First-principles data

SnTe [Cmc2₁, #36]
functional: LDA
mean atomic volume: 30.4 A^3/atom
experiment: SnTe (Fm-3m): volume = 31.55 Å³/atom (diffraction)

NbNi2Si3 [P-4m2]
functional: HSE06
mean atomic volume: 14.0 A^3/atom

ZrAu₅Sb [P4/mmm, #123]
functional: mBEEF
mean atomic volume: 19.8 A^3/atom

Au₂Ag₃ [Immm, #71]
functional: r2SCAN
mean atomic volume: 17.4 A^3/atom

YAgOTe [R3̄m, #166]
functional: HSE06
mean atomic volume: 20.9 A^3/atom

Cd₂Zn₃S₂Te₃ [R3m, #160]
functional: Stillinger-Weber (force field)
mean atomic volume: 26.7 A^3/atom

TiNb2TaC4 [Pmmm]
functional: PET-MAD-S 1.6 (machine-learned potential)
mean atomic volume: 11.0 A^3/atom

BaCaOTe [P63mc]
functional: SevenNet-0 (machine-learned potential)
mean atomic volume: 31.8 A^3/atom

BaCa₂C₃N₆ [C2/m, #12]
functional: PET-OMAD-S (machine-learned potential)
mean atomic volume: 15.9 A^3/atom

Ti₂PtPd [Cmmm, #65]
functional: r2SCAN
mean atomic volume: 15.3 A^3/atom

Mg₆TlGaN [F4̄3m, #216]
functional: HSE06
mean atomic volume: 18.6 A^3/atom

Cd₂Zn₂S₃Se [R3m, #160]
functional: PET-OMAD-S (machine-learned potential)
mean atomic volume: 22.7 A^3/atom

Ca₆Cu₂AuBi₃ [Immm, #71]
functional: BEEF-vdW
mean atomic volume: 28.2 A^3/atom

InB₄NAs₄ [R3m, #160], +1.2% biaxial strain in the (10-10) plane
functional: PBE0
mean atomic volume: 14.3 A^3/atom

TaAu [Cmme, #67]
functional: r2SCAN+SOC
mean atomic volume: 17.5 A^3/atom

GaAlN₂ [P4/mmm, #123]
functional: PBEsol+D3(BJ)
mean atomic volume: 8.7 A^3/atom

In2GaN3 [P-3m1]
functional: PBEsol
mean atomic volume: 11.5 A^3/atom

Ni₃ZnAl₂ [P4/mmm, #123]
functional: LDA
mean atomic volume: 11.3 A^3/atom

ZnCd₅S₄Te₂ [P1, #1]
functional: MACE-MPA-0 (machine-learned potential)
mean atomic volume: 28.1 A^3/atom

cubic Laves phase TaCr₂
functional: SCAN+rVV10
mean atomic volume: 13.3 A^3/atom
experiment: TaCr2 (P63/mmc): volume = 14.11 Å³/atom (diffraction)

Hf2Mo [P4/mmm]
functional: mBEEF
mean atomic volume: 18.9 A^3/atom

rutile GeO₂
functional: r2SCAN
mean atomic volume: 9.3 A^3/atom
experiment: volume = 9.23 Å³/atom (diffraction)

Co₂NiAl₃ [C2/m, #12]
functional: PET-OMat-S (machine-learned potential)
mean atomic volume: 12.2 A^3/atom

Li2BaAsP [I4mm]
functional: PET-MAD-S 1.6 (machine-learned potential)
mean atomic volume: 20.9 A^3/atom

LuTaN₂ [P6₃/mmc, #194]
functional: r2SCAN+SOC
mean atomic volume: 11.5 A^3/atom

Zn₄SeS₂Te [Cm, #8], +3.6% uniaxial strain along [100]
functional: Stillinger-Weber (force field)
mean atomic volume: 23.2 A^3/atom

ilmenite ZnSnO₃, +3.6% uniaxial strain along [0001]
functional: HSE06
mean atomic volume: 11.7 A^3/atom

CdZn₃SeTeS₂ [Amm2, #38]
functional: PBEsol
mean atomic volume: 23.4 A^3/atom

Cd₂PbS₂Se [P1, #1]
functional: PET-OMAD-S (machine-learned potential)
mean atomic volume: 23.5 A^3/atom

MnTe [F4̄3m, #216]
functional: HSE06
remark: not the ground state
mean atomic volume: 33.1 A^3/atom
experiment: MnTe (P63/mmc): volume = 24.89 Å³/atom (diffraction)

GeAsSe [Pnna, #52], +1.5% biaxial strain in the (001) plane
functional: r2SCAN+D3(BJ)
mean atomic volume: 26.1 A^3/atom
experiment: unstrained GeAsSe (Pnna): volume = 24.94 Å³/atom (diffraction)

SrCaMg₃Ga [R3m, #160]
functional: PBEsol
mean atomic volume: 26.5 A^3/atom